Formula	Space group	System	Functional	Remark	Result	measured
Sn3N4	P31c	-	DFT-LDA	-	CBM effective mass 0.10 m₀	-
HfSiO$_4$	R$\bar{3}$m, No. 166	-0.75% (0001) biaxial strain	DFT (PBE)	-	CBM effective mass 0.66 m₀	-
ordered Nb$_{0.5}$Ta$_{0.5}$C	P4/mmm, No. 123	-	optB88-vdW	-	average volume per atom 11 Å³/atom	-
Ba$_2$SrSi$_6$	P$\bar{3}$m1, No. 164	-	PET-OMat-S (machine-learned potential)	-	formation enthalpy -0.3 eV per atom	-
AlBN2	Pmm2	-	GW (G0W0 from PBEsol)	-	calculated VBM–CBM gap 4.0 eV	-
wurtzite AlN	P63mc	+1.2% uniaxial strain along [0001]	TPSS	-	calculated min. direct gap 4.289 eV	unstrained AlN (P63mc): band gap = 5.9 eV
NaLi$_2$CuZrSe$_4$	P$\bar{4}$2m, No. 111	-	PET-OMat-S (machine-learned potential)	-	C44 6.12 GPa	-
graphite (C)	P63/mmc	+1% biaxial strain in the (0001) plane	GFN1-xTB (tight binding)	-	average volume per atom 9 Å³/atom	unstrained C (P63/mmc): volume = 8.82 Å³/atom (diffraction)
VCo$_2$Pb	Fm$\bar{3}$m, No. 225	-	DFT-LDA	-	near-Fermi-level density of states (DOS, window half-width ≈ 0.2 eV) 1.025 states/eV per atom; average Fermi velocity 1.485 10⁵ m/s; spin polarization around the Fermi energy 77.13 %; largest on-site spin moment 1.067 Bohr magnetons	-
V$_3$SSe$_2$Te$_3$	-	2D sheet, fixed Pt$_3$SSe$_2$Te$_3$ cell	DFT-LDA	-	spin polarization around the Fermi energy 81.75 %; largest on-site spin moment 1.408 Bohr magnetons	-
cubic ZnS	-	+1.5% (110) biaxial strain	PBEsol+D3(BJ)	-	strain energy per atom 4.074 meV per atom; average of the two in-plane principal stresses (tension taken as positive) 2.126 GPa	-
V$_5$C$_2$N$_3$	R$\bar{3}$m, No. 166	at p = 8 GPa	DFT-LDA	-	near-Fermi-level density of states (DOS, window half-width ≈ 0.2 eV) 0.595 states/eV per atom	-
MnTe	P63/mmc	-1.5% biaxial strain in the (0001) plane	HSE03	doubtful: the result may owe much to the strain of another method's geometry	largest on-site spin moment 4.254 Bohr magnetons	MnTe (P63/mmc): ordered moment = 4.62 μB (for Mn, at 2 K, by neutron diffraction, on a single crystal)
MoRuSi	P$\bar{6}$2m, No. 189	-	PET-OMat-S (machine-learned potential)	-	frequency of the lowest Γ-point optical mode (negative values denote imaginary frequencies) 91.25 cm-1	-
ordered Cd$_{0.5}$Zn$_{0.5}$O	P$\bar{4}$m2, No. 115	[110]–[001] shear strain: +3%	DFT-LDA	without LO-TO splitting	top zone-centre optical mode 517 cm-1	-
Ca2TiSnO6	P4/mmm	-	DFT (PBEsol)	-	crystal density 4.665 g/cc; mean nearest-neighbour (NN) spacing 2.106 Å; a 5.559 Å; unit-cell edge length c 3.948 Å; mean distance d$_{avg}$ of the 12 nearest atoms from the Ca site 2.784 Å	-